How well do first-principles methods describe KHC4O4Cl2 (P1)?

Volume: expt.: 14.28 Å³/atom (90 K, diffraction) | calculated: r²SCAN 14.65 Å³/atom